Calculated properties

TaNbMoRh (F-43m), neutral Rh-on-Nb antisite, 32-atom cell, from the pure elements; r2SCAN; formation energy E$_f$: 0.13 eV
ordered Mg$_{0.5}$Zn$_{0.5}$Te, thin film exposing the (110) face, ~11 Å thick, outermost Te replaced by S; GAM; E$_{vac}$ − E$_{VBM}$: 5.06 eV
LaAl$_2$Ge$_2$, thin film exposing the (11$\bar{2}$0) face, ~8 Å thick, outermost La replaced by Sr; PBEsol; average nearest-neighbor distance ⟨d$_{NN}$⟩: 2.622 Å; thickness t measured between outermost atomic centres: 6.691 Å; d$_{NN}$ between a substituted site and the rest of the film: 3.065 Å
hexagonal Ba$_2$Ag$_2$AsSb (P$\bar{6}$m2, No. 187), (11$\bar{2}$0) surface, 4.7 Å slab; r2SCAN; surface energy: 0.68 J m-2
rhombohedral Ba$_2$BiI (R$\bar{3}$m, No. 166), (11$\bar{2}$0) surface, 12.6 Å slab; HISS; E$_{vac}$ − E$_{VBM}$: 3.56 eV
fluorite plutonium dioxide, substitutional P impurity at the O site, with 12.5% phosphorus; PBEsol; a: 5.445 Å; average bond length at the dopant site (4 nearest neighbors): 2.464 Å; change in average atomic volume: 7.506 %
monoclinic Sc$_6$GeS$_5$ (C2/m, No. 12); r2SCAN; heat of formation: -1.97 eV/atom
orthorhombic Y$_2$GeSb (Cmcm, No. 63), (001) surface, 6.1 Å slab; HSE06; work function Φ: 3.36 eV
tetragonal WIr$_8$ (I4/mmm, No. 139), (001) surface, 3.8 Å slab; PBEsol; surface energy: 3.43 J m-2
orthorhombic ScZr$_5$Rh$_6$ (Cmmm, No. 65); PBEsol (remark: without LO-TO splitting); top zone-centre optical mode: 255 cm⁻¹
monoclinic ordered Ti$_2$In$_{0.5}$Ga$_{0.5}$ (C2/m, No. 12); mTASK; density of states within about 0.2 eV of the Fermi energy: 0.555 states/eV per atom
cubic LiBa$_4$Ta$_3$O$_{12}$ (Im$\bar{3}$m, No. 229), neutral Ta vacancy, supercell size: 40 atoms; HLE16; computed widest band gap in the vicinity of the Fermi level: 1.360 eV; computed highest occupied to lowest unoccupied eigenvalue gap: 0.000 eV
tetragonal Cs$_3$ReO$_4$ (I$\bar{4}$2m, No. 121), (100) surface, 16.8 Å slab; r2SCAN; electron affinity χ: 1.89 eV
UPdIn (P31m); PBEsol; density of states within about 0.4 eV of the Fermi energy: 2.239 states/eV per atom; spin polarization P close to the Fermi level: 72.67 %; largest on-site spin moment: 2.024 μB [experiment: UPdIn (P-62m): ordered moment = 1.5 μB (for U, at a low temperature)]
Ca3ZnN (Pm-3m); r2SCAN; a: 4.869 Å; ρ: 2.872 g cm⁻³; average nearest-neighbor distance ⟨d$_{NN}$⟩: 2.636 Å; mean bond length at the Ca site for 2-fold coordination: 2.434 Å
tetragonal Sc$_2$Pt$_2$In (P4/mbm, No. 127); LDA (remark: doubtful: it includes the strain energy of another functional's geometry); heat of formation: -1.07 eV/atom
Ti3AlC2 (P63/mmc), As substituting for Al, 1 in 8; HSE06; ΔE$_{sub}$: -0.81 eV
orthorhombic ordered Sn$_{0.375}$Ge$_{0.375}$Si$_{0.25}$ (Pmm2, No. 25), substitutional Mn impurity at the Si site (next to 2 Ge and 2 Sn), substitution level 1/8; LDA (remark: doubtful: it includes the strain energy of another functional's geometry); ΔE$_{sub}$: 1.81 eV
Pt3S3Te2Se (Cm); r²SCAN+D3(BJ); density of states within about 0.4 eV of the Fermi energy: 0.182 states/eV per atom; arithmetic mean of the Voigt and Reuss shear moduli: 33.53 GPa; VRH-averaged elastic modulus E: 82.35 GPa; E$_{mix}$ (ref. PtSSe and PtSTe, both Cm): -6.564 meV per atom; Poisson's ratio from the Hill-averaged bulk and shear moduli: 0.228
rhombohedral CdGaSbSe (R3m, No. 160), (11$\bar{2}$0) surface, 10.8 Å slab; r²SCAN+SOC (remark: doubtful: it includes the strain energy of another functional's geometry); surface energy: 0.43 J m-2
Lu5Ir2 (C2/c), (001) surface, 3.5 Å film; HISS (remark: doubtful: it includes the strain energy of another functional's geometry); surface energy: 1.20 J m-2
Sb2Se3 (C2/m); rev-vdW-DF2; cell volume per atom: 27.1 Å³/atom [experiment: Sb2Se3 (Pnma): volume = 27.09 Å³/atom (diffraction)]
orthorhombic CdHg$_4$Zn$_2$Te$_7$ (Imm2, No. 44), substitutional Se impurity at the Te site (site 3 of 7), substitution level 1/14; r²SCAN+D3(BJ)-ATM; ΔE$_{sub}$: -0.26 eV
trigonal TiCo$_2$NiSi$_5$ (P3m1, No. 156), substitutional Mn impurity at the Ti site, substitution level 1/4; r2SCAN (remark: doubtful: it includes the strain energy of another functional's geometry); ΔE$_{sub}$: 1.07 eV